First-principles data

DFT (PBEsol) predicts that ScInO3 (space group R32) ((0001) plane strained biaxially by +3%) has a conduction-band effective mass of 0.33 m0.
rev-vdW-DF2 gives CdI2-type platinum diselenide (+2.25% shear deformation between [1-100] and [0001]) a mean density of states in a window of roughly ±0.2 eV centred on EF of 0.205 states/eV per atom, a strain energy of 0.896 meV/atom and a shear stress τ of 0.582 GPa.
PET-OMAD-S+D3(BJ) (machine-learned potential) gives HfSSe (space group P3m1) (+1% uniaxial deformation along [11-20]) (remark: without LO-TO splitting) a highest phonon wavenumber at q = 0 (without LO–TO splitting) of 306 cm^-1.
DFT (PBEsol) predicts that HgMnS2 (space group R3m) (remark: not the ground state) has a magnetic moment of 1.25 μ_B/atom.
DFT (r2SCAN) gives alpha-cristobalite SiO2 (space group P41212) a mean atomic volume of 14.3 Å³/atom. In the lab, it shows a volume of 14.11 Å³/atom (10 K, diffraction).
DFT (PBEsol) predicts that Fe7Co5Ni2 (space group P2/m) (+2% biaxial strain in (001), no Poisson relaxation) (remark: doubtful) has a strain energy of 12.00 meV/atom.
DFT (PBE) gives Ni2GeSi (space group Pmc21) ((010) plane strained biaxially by +1%) a maximum first-shell bond length around silicon of 2.806 angstrom and a (010) out-of-plane strain of -0.959 %.
DFT (PBE) predicts that Zr2TiSiO8 (space group I-4m2) ((001) plane strained biaxially by -2%) has a mean atomic volume of 11.6 Å³/atom.
DFT (PBE) gives MoGeO4 (space group I-4m2) (remark: doubtful: it includes the strain energy of another functional's geometry) a ΔHf of -1.55 eV/atom.
MACE-MPA-0 (machine-learned potential) gives CdHg4S4Te (space group R3m) a min. optical phonon freq. at Γ (imag. as negative) of 17.69 cm^-1.
DFT (PBEsol) gives Ba2CaMoO6 (space group I4/m) a min. optical phonon freq. at Γ (imag. as negative) of 42.82 cm^-1, an ε∞ (isotropic average) of 4.901, a static refractive index n(0) averaged over directions of 2.214 and a linear birefringence (e-ray index minus o-ray index) of 0.015.
DFT (PBE) predicts that Li2H2OS (space group Pm) has a conduction-band effective mass of 0.53 m0.
MACE-MPA-0 (machine-learned potential) predicts that ThCN (space group C2/m) (remark: doubtful) has a mean atomic volume of 17.2 Å³/atom.
DFT (LDA) gives Y3InS3Se3 (space group R3m) a theoretical band gap Eg of 1.29 eV.
HSE06@PBE predicts that ReSTe (space group F-43m) ((001) plane strained biaxially by -0.75%) has a theoretical band gap Eg of 0.54 eV.
DFT (PBEsol) gives germanium difluoride (space group P212121) a mean atomic volume of 15.8 Å³/atom. When GeF2 (P212121) is measured, the volume is 16.73 Å³/atom (diffraction).